We ran DFT-PBEsol on an I_Te center (site 2 of 2) in Ga₂OSTe (Imm2, No. 44) (sublattice concentration 1/6) and found that its unit cell dimension a is 6.774 Å, its unit-cell parameter b is 6.997 Å, its c-axis length is 9.318 Å, its ⟨dNN⟩ (dopant site, 2-fold coordination) is 2.703 Å and its lattice volume change on a per-atom basis is 2.021 %.
We ran DFT-PBEsol on PdNiSi2 (Pmc21) and found that its unit cell dimension a is 3.369 Å, its unit-cell parameter b is 5.847 Å, its c-axis length is 5.350 Å, its ρ_calc is 6.972 g/cm³, its average nearest-neighbor distance is 2.325 Å and its shortest interatomic distance is 2.302 Å.
When Pb2O3 (P21/c) is measured, the density is 9.95 g/cm³ (monoclinic). We ran DFT-PBE on lead sesquioxide (Pb₂O₃) (P2₁/c, No. 14) and found that its unit cell dimension a is 7.697 Å, its unit-cell parameter b is 5.764 Å, its c-axis length is 7.963 Å, its ρ_calc is 9.425 g/cm³, its average nearest-neighbor distance is 2.217 Å and its interaxial angle β in the conventional cell is 112.7 deg.
When a Ge_Al center in fluorite-type Al₂Cu (dopant: Ge, 12.5%) is calculated with DFT (r2SCAN), the unit cell dimension a is 5.733 Å, the ⟨dNN⟩ (dopant site, 4-fold coordination) is 2.488 Å and the lattice volume change on a per-atom basis is 0.009 %.
When a Sr_Ba center in BaPt₂S₃ (P4₁2₁2, No. 92) (sublattice concentration 1/4) is calculated with DFT-PBE, the unit cell dimension a is 6.864 Å, the c-axis length is 12.35 Å, the ⟨dNN⟩ (dopant site, 8-fold coordination) is 3.412 Å and the lattice volume change on a per-atom basis is -0.955 %.
We ran DFT-PBE on CaLaSn (P6₃/mmc, No. 194) and found that its unit cell dimension a is 5.506 Å and its c-axis length is 7.182 Å.
Experiment gives unstrained Se (γ, A8, P3121) a = 4.366, c = 4.954 Å (298 K). When selenium (Se) (P3₁21, No. 152) (at a (0001) biaxial strain of -1%) is calculated with DFT-PBEsol, the unit cell dimension a is 4.017 Å and the c-axis length is 5.172 Å.
We ran DFT-PBEsol on Pt substituting for Pd in Co3Pd (P-6m2) (11.1% Pt) and found that its unit cell dimension a is 2.567 Å, its c-axis length is 8.144 Å, its ⟨dNN⟩ (dopant site, 12-fold coordination) is 2.595 Å and its lattice volume change on a per-atom basis is 0.270 %.
We ran DFT-PBEsol on Y₂AlN₃ (R3, No. 146) and found that its unit cell dimension a is 6.329 Å, its c-axis length is 15.41 Å, its ρ_calc is 4.600 g/cm³, its average nearest-neighbor distance is 2.037 Å and its mean interatomic distance between aluminum and its 4 nearest neighbouring atoms is 2.003 Å.
We ran DFT-PBEsol on a Te_I center in LiCu₃I₄ (P4̄3m, No. 215) (sublattice concentration 1/16) and found that its unit cell dimension a is 6.020 Å, its ⟨dNN⟩ (dopant site, 4-fold coordination) is 2.515 Å and its lattice volume change on a per-atom basis is -0.286 %.
When Sr2MgWO6 (I4/m) is measured, a = 5.588, c = 7.949 Å (295 K, X-ray diffraction). When double perovskite strontium magnesium tungstate (I4/m, No. 87) is calculated with DFT-PBE, the unit cell dimension a is 5.627 Å, the c-axis length is 8.052 Å, the ρ_calc is 6.245 g/cm³, the average nearest-neighbor distance is 2.092 Å and the shortest interatomic distance is 1.939 Å.
We ran DFT (r2SCAN) on a B_C center (next to 2 Hf and 4 Ta) in HfTaC₂ (P4/mmm, No. 123) (sublattice concentration 1/16) and found that its unit cell dimension a is 3.221 Å, its c-axis length is 4.541 Å, its ⟨dNN⟩ (dopant site, 6-fold coordination) is 2.279 Å and its lattice volume change on a per-atom basis is 0.607 %.
As measured, Ni3Ga (Pm-3m) has a = 3.585 Å (AuCu3 type). When L12 Ni₃Ga is calculated with DFT-PBE, the unit cell dimension a is 3.585 Å, the ρ_calc is 8.860 g/cm³, the average nearest-neighbor distance is 2.535 Å and the shortest interatomic distance is 2.535 Å.
When a Li_Mg center (next to 3 Bi and 3 Sb) in Mg₃SbBi (P3m1, No. 156) ((0001)-oriented, in-plane biaxial strain of -0.8%, 1 of 18 sites doped) is calculated with DFT-PBEsol, the unit cell dimension a is 4.566 Å, the c-axis length is 7.268 Å, the ⟨dNN⟩ (dopant site, 6-fold coordination) is 3.100 Å and the lattice volume change on a per-atom basis is -0.304 %.
We ran DFT-PBEsol on a Ru_Ir center in Ir₂Zn₁₁ (I4̄3m, No. 217) (sublattice concentration 1/4) and found that its unit cell dimension a is 8.990 Å, its ⟨dNN⟩ (dopant site, 12-fold coordination) is 2.633 Å and its lattice volume change on a per-atom basis is 0.045 %.
We ran DFT-PBEsol on a Sr_Ba center in cubic barium stannate (sublattice concentration 1/8) and found that its unit cell dimension a is 4.126 Å, its ⟨dNN⟩ (dopant site, 12-fold coordination) is 2.883 Å and its lattice volume change on a per-atom basis is -0.640 %.
When a Te_I center in RbNaHI (P4mm, No. 99) (dopant: Te, 12.5%) is calculated with DFT-PBE, the unit cell dimension a is 4.325 Å, the c-axis length is 7.463 Å, the ⟨dNN⟩ (dopant site, 4-fold coordination) is 3.208 Å and the lattice volume change on a per-atom basis is -0.185 %.
We ran PBE+D3(BJ) on ordered W₀.₇₅Mo₀.₂₅SSe (Pmm2, No. 25) and found that its unit cell dimension a is 3.213 Å, its unit-cell parameter b is 12.46 Å and its c-axis length is 5.565 Å.
When BVS₄ (I4̄, No. 82) is calculated with DFT-PBEsol, the unit cell dimension a is 5.057 Å, the c-axis length is 9.088 Å, the ρ_calc is 2.715 g/cm³, the average nearest-neighbor distance is 1.964 Å and the shortest interatomic distance is 1.926 Å.
When Ga₃P₂As (P3m1, No. 156) is calculated with DFT-PBE, the unit cell dimension a is 3.948 Å, the c-axis length is 9.673 Å, the ρ_calc is 4.400 g/cm³, the average nearest-neighbor distance is 2.398 Å and the shortest interatomic distance is 2.382 Å.
We ran DFT (r2SCAN) on N substituting for O (next to 2 Ta) in Pb2ZrTaO6 (P4/mmm) (4.17% N) and found that its unit cell dimension a is 5.806 Å, its c-axis length is 4.126 Å, its ⟨dNN⟩ (dopant site, 2-fold coordination) is 2.005 Å and its lattice volume change on a per-atom basis is -0.067 %.
When Li substituting for Zn in Mg3Zn2O5 (C2/m) (1 in 6) is calculated with DFT-PBEsol, the unit cell dimension a is 9.909 Å, the unit-cell parameter b is 2.975 Å, the c-axis length is 7.305 Å, the ⟨dNN⟩ (dopant site, 6-fold coordination) is 2.157 Å and the lattice volume change on a per-atom basis is -1.147 %.
When In₄Ga₂P₃Sb₃ (Pmm2, No. 25) is calculated with DFT-PBEsol, the unit cell dimension a is 4.253 Å, the unit-cell parameter b is 4.303 Å and the c-axis length is 18.25 Å.
We ran DFT-PBEsol on an O_N center (next to 4 Hf, 1 Ti and 1 Zr) in ordered Hf₀.₅Zr₀.₂₅Ti₀.₂₅N (Cmmm, No. 65) (dopant: O, 25%) and found that its unit cell dimension a is 6.289 Å, its unit-cell parameter b is 8.921 Å, its c-axis length is 3.136 Å, its ⟨dNN⟩ (dopant site, 6-fold coordination) is 2.286 Å and its lattice volume change on a per-atom basis is 0.208 %.
We ran DFT (r2SCAN) on TaNb2C3 (I4/mmm) and found that its unit cell dimension a is 3.164 Å and its c-axis length is 13.45 Å.
We ran DFT-PBEsol on an Al_Ga center in A15 Nb₃Ga (sublattice concentration 1/8) and found that its unit cell dimension a is 5.122 Å, its ⟨dNN⟩ (dopant site, 12-fold coordination) is 2.866 Å and its lattice volume change on a per-atom basis is 0.164 %.
We ran DFT-PBEsol on an O_Cl center (site 2 of 5) in heptascandium decachloride (Sc₇Cl₁₀) (C2/m, No. 12) (sublattice concentration 1/20) and found that its unit cell dimension a is 18.64 Å, its unit-cell parameter b is 3.474 Å, its c-axis length is 12.24 Å, its ⟨dNN⟩ (dopant site, 3-fold coordination) is 1.983 Å and its lattice volume change on a per-atom basis is -1.078 %.
When a sheet of TiSSe is calculated with DFT-PBE, the unit cell dimension a is 3.475 Å and the separation of the outermost nuclei along the surface normal is 2.964 Å.
We ran DFT-PBEsol on GaAlSb2 (R3m) (under +2.4% of biaxial strain in the (0001) plane ({111} on the underlying cubic axes)) and found that its unit cell dimension a is 4.448 Å and its c-axis length is 21.00 Å.
When Cu substituting for Zn (site 2 of 3) in CdZn3O4 (P3m1) (1 in 12) is calculated with DFT-PBEsol, the unit cell dimension a is 3.290 Å, the c-axis length is 10.86 Å, the ⟨dNN⟩ (dopant site, 4-fold coordination) is 1.982 Å and the lattice volume change on a per-atom basis is -0.262 %.
When GaAl3As4 (Cc) is calculated with DFT-PBEsol, the unit cell dimension a is 13.91 Å, the unit-cell parameter b is 8.029 Å, the c-axis length is 6.953 Å, the ρ_calc is 4.087 g/cm³, the average nearest-neighbor distance is 2.457 Å and the interaxial angle β in the conventional cell is 109.5 deg.
We ran DFT (r2SCAN) on a Ga_Si center (next to 4 Si and 4 Ti) in ordered Zr₀.₂₅Ti₀.₇₅Si₂ (Amm2, No. 38) (sublattice concentration 1/24) and found that its unit cell dimension a is 7.176 Å, its unit-cell parameter b is 3.582 Å, its c-axis length is 13.92 Å, its ⟨dNN⟩ (dopant site, 8-fold coordination) is 2.640 Å and its lattice volume change on a per-atom basis is 0.356 %.